In3ScS6 (space group R3, #146) by the study of doping limits (r2SCAN, against HSE06's band edges) → upper limit of the Fermi level under n-type doping, measured down from the CBM -0.17 eV, E_pin(p-type) − E_VBM 0.79 eV
α-manganese molybdate (110) surface (space group C2/m, #12) by r2SCAN+U → adsorption energy of atomic hydrogen on a surface anion 0.22 eV
AgVF6 (space group C2/m) by HSE06 → calculated smallest direct band-gap energy Eg,dir 2.17 eV
P4O6 (space group I-43m) by r2SCAN+rVV10 → position of the hole polaron level relative to the valence band edge 1.83 eV, self-trapping energy EST of a hole 0.776 eV
AlZrHf2N (space group Cmcm, #63), He_i defect by r2SCAN → net cell magnetic moment change ΔM for one added He atom 0.00 Bohr magnetons
Y8Si11 (001) surface (space group Imm2, #44) by r2SCAN → E_surf 1.17 J/m²
TiMoTc2 (space group Fm-3m) by r2SCAN+rVV10 → shear modulus 132 GPa, modulus of elasticity in tension 339 GPa
Co4Sc3P4 (space group Immm, #71) by r2SCAN → formation energy -1.06 eV atom⁻¹
Ti2HfGe (space group Cmcm, #63) by r2SCAN → elongation of the equilibrium morphology 1.01, Wulff shape flatness 1, weighted surface energy γ̄ (Wulff shape) 1.963 J/m², energy of formation for a particle 5 nanometres in size -0.281 eV atom⁻¹, sphericity of the Wulff shape 0.93
NiPdAs (space group P-62m), (20-21) surface, no spin by r2SCAN → work function φ 4.78 eV
Zr6C5O (space group C2/m), (131) surface by BEEF-vdW, on RPBE's structures → ΔE_CO* (BEEF-vdW) -1.19 eV
HgP2 (space group P4_32_12, #96) by r2SCAN → theoretical density 6.31 g/cm³, cohesive energy Ec 2.42 eV atom⁻¹
Bi2Na4O5 (space group P-1, #2) by HSE06 → calculated smallest direct band-gap energy Eg,dir 3.36 eV, theoretical density 5.58 g/cm³, energy above the convex hull of competing phases 13 meV/atom
GaInCuAgTe4 (space group I-4, #82) by HSE06 → calculated smallest direct band-gap energy Eg,dir 1.05 eV, calculated Eg (with SOC) 0.81 eV
sodium hydrogen cyanamide (space group Pbcm, #57) by PBE0 → average volume per atom 12.0 Å³/atom; vs experiment: volume 11.86 Å³/atom (diffraction)
Li16Tl15CuZn16S32 (space group P1) by r2SCANh → net magnetic moment μ 0.00 μB/atom
ordered CdTe0.25Se0.25S0.5 (space group I-4, #82) by HSE06 → calculated electronic band gap 1.68 eV
tetragonal zircon bismuth vanadate (space group I4_1/amd, #141) by r2SCANh → calculated smallest direct band-gap energy Eg,dir 3.60 eV, theoretical density 6.31 g/cm³, energy above the convex hull of competing phases -61 meV/atom; vs experiment: density 6.25 g/cm³ (dreyerite, X-ray)
SnMg26Se27 (space group Fm-3m, #225) by B3LYP → average volume per atom 21.4 Å³/atom
Rh3Sn7 (space group Im-3m), (111) surface by r2SCAN → E_surf 0.67 J/m²
Na2GeS3 (space group P21/c) by HSE06 → calculated electronic band gap 3.66 eV
MnCoCa3O6 (space group C2/c, #15) by r2SCAN+U+rVV10 → formation energy -2.63 eV atom⁻¹
rocksalt scandium bismuthide (space group Fm-3m, #225) by r2SCAN → bulk modulus K 64 GPa
SnCdAg2Te3S (space group Cm, #8), H_i defect by a hydrogen-like model (on r2SCAN+rVV10's band mass) (remark: a hydrogen-like estimate) → deepest defect level measured from the nearest band edge 0.01 eV, donor depth below Ec 0.01 eV